Calculated properties

| Compound | Space group | System | experiment | Theory | Remark | Result |
|---|---|---|---|---|---|---|
| ordered Sn₀.₅Si₀.₅O₂ | F-43m | - | - | r2SCAN | doubtful | hole eff. mass (directional harmonic avg.) 2.579 m0 |
| W2O3S3 | Cmmm | - | - | r2SCAN | doubtful: it includes the strain energy of another functional's geometry | formation enthalpy -1.14 eV atom⁻¹ |
| ordered Ba₀.₅Ca₀.₅ZrO₃ | Fm-3m | - | - | PBEsol | without LO-TO splitting | highest optical phonon frequency at Γ 838 1/cm |
| N2 Rb2 Te1 Zn3 | P6/mmm | - | - | LDA | - | hole eff. mass (directional harmonic avg.) 0.579 m0 |
| ordered In₀.₅Ga₀.₅S₀.₅Se₀.₅ | P-6m2 | -3% strain along [1-100], no Poisson relaxation | - | PBE+D3 | - | ΔE vs. the undeformed cell 6.470 meV per atom; uniaxial stress (tension positive) -2.538 GPa |
| ordered Sn₀.₅Ge₀.₂₅Si₀.₂₅O₂ | Cmmm | - | - | r2SCAN | - | calculated bandgap energy 2.17 eV |
| K3 O3 V1 | P2₁3 | - | - | PBE+U | - | formation enthalpy -1.88 eV atom⁻¹ |
| H1 P1 Pb2 | P3m1 | - | - | PET-OMat-S (machine-learned potential) | without LO-TO splitting | highest optical phonon frequency at Γ 494 1/cm |
| scandium orthotantalate (ScTaO₄) | P-4m2 | - | - | PBE | - | formation enthalpy -3.09 eV atom⁻¹ |
| As1 Mg1 Na1 | P4/nmm | - | volume = 23.26 Å³/atom (diffraction) | PBEsol | - | volume 22.7 Å³ per atom |
| H2NiO2 | P-3m1 | - | bulk modulus = 88 GPa | LDA+U | - | bulk modulus B0 87 GPa |
| SnGeSeTe | R3m | +3% biaxial strain in the (0001) plane, other dimensions held | - | B3LYP | - | calculated bandgap energy 1.10 eV |